Computed values

delta-MoN [P63mc], +2% biaxial strain in the (0001) plane by PET-OMAD-S (machine-learned potential) => E_strained − E_unstrained 12.38 meV atom⁻¹, average in-plane stress (tensile positive) 9.781 GPa
VSi [F-43m] by PBE (remark: doubtful) => magnetization M 0.3 Bohr magnetons per atom
β-MoSi2 by PBE => E_form -0.5 eV/atom [lab value: MoSi2 (phase not stated): formation enthalpy -31.4 kcal/mol (298 K, listed as formation energy)]
HgSe2 [Pa-3] by PBEsol => density of electronic states g(E) within roughly 0.4 eV on either side of the Fermi level 0.230 states/eV per atom, elastic constant C11 48.77 GPa, elastic constant C12 54.82 GPa, elastic constant C44 14.44 GPa
NiAuSn8 [C222] by SevenNet-l3i5 (machine-learned potential) => lowest optical phonon frequency at Γ (imaginary shown as negative) 30.13 1/cm
MgCdSn2O6 [R3], (0001) biaxial strain, ε = -1% by PBEsol+D3 => reciprocal of the direction-averaged inverse hole effective mass 2.061 m_0
TlAlPAs [R3m] by r²SCAN => crystallographic density Dx 5.573 g/cc, average nearest-neighbor distance ⟨dNN⟩ 2.484 Å, a 4.132 Å, cell length c 40.77 Å, mean Tl-site bond distance (CN = 4) 2.608 Å
Sr2FeVO6 [P4/mmm], external pressure of 4 GPa by PBE => theoretical bandgap 0.0 eV
C14 Laves phase ThMn2 [P63/mmc], +1.5% shear strain between [0001] and [1-100] by r²SCAN => density of electronic states g(E) within roughly 0.4 eV on either side of the Fermi level 1.056 states/eV per atom, spin polarization near EF -33.71 %, max. atomic spin moment ms 3.627 Bohr magnetons, E_strained − E_unstrained 0.491 meV atom⁻¹, shear stress component 0.509 GPa
Hf2SnSiO8 [P-1], ε_biax = +1% in the (010) plane, all other strains zero by PBE => theoretical minimum vertical band gap 2.774 eV
SnGeSb4Te8, 2D sheet by PBEsol => average electron effective mass 0.10 m_0
Sc2C2IBr, sheet, on the lattice of Y2C2IBr by PBE => density of electronic states g(E) within roughly 0.2 eV on either side of the Fermi level 0.387 states/eV per atom
AgYSe2 [P3m1] by PBE => reciprocal of the direction-averaged inverse hole effective mass 0.503 m_0, VRH shear modulus G 10.80 GPa, isotropic Young's modulus in the Voigt–Reuss–Hill (VRH) scheme 29.84 GPa, elastic constant C11 54.17 GPa, elastic constant C12 40.92 GPa
TiNiZn2 [Fm-3m] by PBEsol => E_form -0.2 eV/atom
FeAs2 [Pnnm] by PET-OMat-S (machine-learned potential) => atomic volume 15 Å³ per atom [lab value: volume 15.24 Å³/atom (diffraction)]
Hf3TiS8 [P-4m2] by AM05 => average electron effective mass 0.17 m_0